Simulation summary

## ZnGeN2 [R3m]
PBE+D3(BJ) results
volume: 11.7 Å³/atom
experiment: ZnGeN2 (Pna21): volume = 11.40 Å³/atom (diffraction)

## CrVO4 [Cmmm], Cmmm starting structure
DFT-PBE results
magnetic moment: 0.50 μB/atom